First-principles data

Q: What does GGA-PBEsol give for Mg3HgZn4S8 (P3m1)?
A: The V/N is 21.2 Å^3/atom.

Task: estimate the r²SCAN result for La$_{2}$Ir$_{5}$PtCd (Cm).
Answer: V/N 19.5 Å^3/atom

Q: What does PET-OMAD-S (machine-learned potential) give for SiO$_{2}$ (I4/m)?
A: The V/N is 9.5 Å^3/atom.
In the lab, SiO2 (P3221) shows a volume of 12.58 Å³/atom (298 K, diffraction).

Task: estimate the PET-OMat-S (machine-learned potential) result for Hf$_{4}$GaS$_{8}$ (F-43m).
Answer: V/N 22.0 Å^3/atom